Within DFT-r2SCAN, Y2CuTe [R3m, no. 160] is found to have an intrinsic resistivity at 300 K of 102 μΩ cm. Ga3AlAsSb3 [P3m1, no. 156] (under uniaxial strain of -3% in the [11-20] direction, other dimensions fixed) was studied in PET-OMAD-S (machine-learned potential) (remark: without LO-TO splitting), where its highest phonon wavenumber at q = 0 (without LO–TO splitting) equals 332 cm⁻¹. NiY2SiO6 [R-3, no. 148] was studied in DD-r2SCANH, where its highest spin magnetic moment among all atomic sites equals 1.738 μB. CoPtFe [Imm2] was studied in DFT (LDA), where its theoretical band gap Eg equals 0.0 eV. Within DFT-PBEsol, CdAg [P4/nmm, no. 129] (with the lattice vectors of AuAg) is found to have an intrinsic resistivity at 300 K of 3 μΩ cm. In experiments on unstrained CdAg (Pm-3m), the resistivity is 6.6 μΩ cm (298 K). Within SOGGA, ZnPdCu2 [P4/mmm, no. 123] is found to have a V/N of 12 Å³/atom. B19 MoIr [Pmma] (-3% uniaxial strain along [001]) was studied in DFT-r2SCAN, where its V/N equals 14 Å³/atom. In the lab, unstrained MoIr (Pmma) shows a volume of 14.64 Å³/atom (diffraction). Within PBE0-1/3, GeClBr [Pnma, no. 62] (with the lattice vectors of GeClI) is found to have a theoretical minimum direct band gap of 4.716 eV. Within DFT-r2SCAN, BaAl2As2 [R-3m, no. 166] is found to have a formation energy of -0.8 eV per atom. Within DFT (LDA), MnPd5 [P-62m, no. 189] (remark: not the ground state) is found to have a net spin moment of 0.8 μB per atom. Ga5Si [P-62m, no. 189] was studied in DFT-PBEsol, where its wavenumber of the lowest-lying optical phonon at the Brillouin zone centre (negative if imaginary) equals 32.33 cm⁻¹. CaGe2Ir2 [I4/mmm, no. 139] was studied in DFT-r2SCAN, where its ρλ along the c-axis equals 10.76 10⁻¹⁶ Ω m².